DFT results

According to hybrid DFT (HSE06), Pt3Si [No. 140] has a calculated VBM–CBM gap of 0.00 eV. According to DFT (r2SCAN), the (110) surface of TiW2Mn [F-43m] (10.8 Å film) has a calculated VBM–CBM gap of 0.00 eV. At the hybrid DFT (HSE06) level, Ga3AlPAs3 (11-20) [No. 156] (4.0 Å film) shows a calculated VBM–CBM gap of 2.61 eV. Experimentally, ZrSe2 (P-3m1) has a band gap of 1.1 eV (film, doped, 1 layer, 300 K, ARPES). According to N12-SX, a sheet of ZrSe2 [R-3m] (1 layer) has a calculated VBM–CBM gap of 1.25 eV. According to hybrid DFT (HSE06), In4Sn (001) [No. 125] (13.1 Å film) has a calculated VBM–CBM gap of 0.00 eV. According to HSE12s, the (100) surface of FeCoPt4Ni2 [I4/mmm] (7.6 Å film) has a calculated VBM–CBM gap of 0.00 eV. At the HSE03 level, GaAlAsSb [No. 160] shows a calculated VBM–CBM gap of 0.31 eV. According to DFT (r2SCAN), Cs3SO4F [No. 215] has a calculated VBM–CBM gap of 5.20 eV.